Computed values

* stannite Cu2ZnSiTe4 (I-42m), Mo substituting for Zn, 1 in 4: BEEF-vdW (remark: doubtful: the moment doesn't fit the electron count, so bands are partly filled on this k-mesh) computed gap between filled and empty levels 0.000 eV
* Ca3LaRh4Sn8 intermetallic (Cm): PET-OMat-S (machine-learned potential) transverse speed of sound in a polycrystal 1.923 km/s, elastic Debye temperature 224.8 K
* ordered Hf0.5Ti0.5Ni (R-3m), (11-20) surface, 4.1 Å thick film: GGA-PBEsol work function 3.76 eV
* ordered In1.5Ga0.5NAs (Amm2): v2-sregTM density of states within about 0.4 eV of the Fermi level 0.144 states/eV per atom
* Ga3N2P (Cm), substitutional S impurity at the N site (site 3 of 4), substitution level 1/12: GGA-PBEsol computed gap between filled and empty levels 0.000 eV
* Mg2SiO4 (P-3m1): rigid-ion Morse (force field) elastic constant C44 68.66 GPa, Poisson's ratio (Hill average) 0.288, longitudinal speed of sound in a polycrystal 7.815 km/s, transverse speed of sound in a polycrystal 4.263 km/s, elastic Debye temperature 641.1 K [measured: Mg2SiO4 (Pnma): Poisson's ratio = 0.242 (296 K, quoted from Chung), transverse speed of sound = 5.02 km/s (298 K); Mg2SiO4 (forsterite, Pnma): Debye temperature = 766 K (from elastic constants, low-temperature limit); Mg2SiO4 (olivine, Pnma): longitudinal speed of sound = 8.564 km/s]
* In2Te5 (indium telluride) (C2/m), freestanding sheet, 2-layer: HSE06+D3 mean distance to the nearest neighbour 2.802 Å, height between the outermost atoms 10.93 Å, mean spacing of the layers 6.893 Å
* La6CO5 (C2/m), neutral missing O atom (site 3 of 3), 36-site supercell: GGA-PBEsol density of states within about 0.4 eV of the Fermi level 0.458 states/eV per atom
* NbSe2Cl2 (P-1): BEEF-vdW hole mass (harmonic mean over directions) 2.527 m_e
* Co2AgAl3 intermetallic (P4/mmm), (110) surface, 10.0 Å thick film: HSE06 density of states within about 0.2 eV of the Fermi level 0.326 states/eV per atom
* ordered AgAlSTe0.5Se0.5 (P1): GGA-PBEsol hole mass (harmonic mean over directions) 0.360 m_e, shear modulus (Hill average) 19.04 GPa, Young's modulus (Hill average) 51.80 GPa, highest zone-centre vibration of the computed cell 419.9 cm⁻¹, energy of mixing from AgAlSTe and AgAlSSe in the Cc structure 4.615 meV/atom, Poisson's ratio (Hill average) 0.360
* ordered Ga0.2In0.8As0.2P0.2Sb0.6 (Pm): WC (remark: doubtful: it includes the strain energy of another functional's geometry) energy of mixing from GaIn4As2Sb3 and GaIn4P2Sb3 in the R3m structure -0.312 meV/atom
* Nb2TiC3 (niobium titanium carbide) (C2/m), neutral missing Nb atom (site 3 of 3), 36-site supercell: r²SCAN density of states within about 0.4 eV of the Fermi level 0.269 states/eV per atom
* PdZrMoSe6 (palladium zirconium molybdenum selenide) (Cm), freestanding sheet, 1 monolayer: LDA (remark: doubtful) work function 5.74 eV
* YCuIn intermetallic (P31m), substitutional Zn impurity at the Cu site (next to 3 In and 6 Y), substitution level 1/9: r²SCAN (remark: doubtful: the k-mesh, or the interpolation on it, may be too coarse) lattice constant a 7.389 Å, lattice constant c 4.010 Å
* TaNbRu4Rh2 (P4/mmm), W substituting for Nb, 1 in 4: HSE06 density of states within about 0.4 eV of the Fermi level 0.707 states/eV per atom